Li$_{5}$B$_{3}$O$_{4}$F$_{6}$ in P1 by r²SCAN -> theoretical band gap 8.0 eV
sodium hexachloroniobate (NaNbCl$_{6}$) in R3 by r2SCAN+rVV10 -> formation energy -1.7 eV per atom
zinc indium selenide (ZnIn$_{2}$Se$_{4}$) in I$\bar{4}$ by r²SCAN -> electronic permittivity by r2SCAN 6.88; vs experimental value: ZnIn2Se4 (I-4): electronic permittivity 6.84 (film, nanostructure, transmittance and reflectance)
PtPoO$_{4}$ in C2/m by r2SCAN+rVV10 -> magnetic moment 0.0 μB per atom
Co$_{3}$Pt in I4/mmm by r²SCAN -> magnetic moment 1.6 μB per atom
HfCo3B2 in P6/mmm by r²SCAN -> shear modulus 176.3 GPa, Young's modulus 435 GPa
YMgGe in P$\bar{6}$2m by r²SCAN -> volume 22 Å³ per atom
Fe2VO4 in Imma, transition: Curie by r2SCAN+U fit to orders, Monte Carlo -> Curie temperature by the fit to orders 379 K; vs experimental value: Fe2VO4 (spinel, Fd-3m): Curie temperature 440 K
Sr2CoMnO5 in Cm by r²SCAN -> theoretical band gap 0.7 eV
boron oxide (B$_{2}$O$_{3}$) in Fdd2 by diffusion Monte Carlo on cohesion (with LDA's fixed nodes) -> cohesive energy by diffusion Monte Carlo 6.65 eV per atom; vs experimental value: B2O3 (phase not stated): cohesive energy 3145.7 kJ/mol, or 6.5206 eV per atom (298 K, enthalpy of atomisation at 298.15 K)
Ca$_{2}$Ni$_{3}$Mn$_{2}$O$_{12}$ in P$\bar{1}$ by r2SCAN+U -> formation energy -1.7 eV per atom
Ni3Ga in Pm-3m by r²SCAN -> volume 11 Å³ per atom
ZrSiO in P4/nmm by r²SCAN -> density 5.66 g/cm³, energy above competing phases 260 meV/atom, cohesive energy 6.34 eV/atom, states at Fermi level 0.18 per eV per atom
LuFe$_{4}$Si$_{2}$ in P4$_{2}$/mnm by PBEsol -> density 8.58 g/cm³, states at Fermi level 0.68 per eV per atom
Y2Co12Ni5 in C2/m, double counting: fixed, kelvin: 600 by PBEsol+DMFT at 600 K with a fixed double counting, paramagnetic -> paramagnet's gap by DMFT 0.0 eV, mass enhancement by DMFT 2.2, electronic heat capacity coefficient γ by DMFT, per formula unit 287.7 mJ/(mol K²), paramagnet's largest lasting local moment along one axis by DMFT 1.0 μB, largest instantaneous local moment along one axis by DMFT 1.67 μB
HgMnF$_{4}$ in I4$_{1}$md by a study of an altermagnet's splitting in HSE06 (with r2SCAN's k-mesh correction) (remark: from a coarse k-mesh) -> mean altermagnetic splitting in HSE06 0.049 eV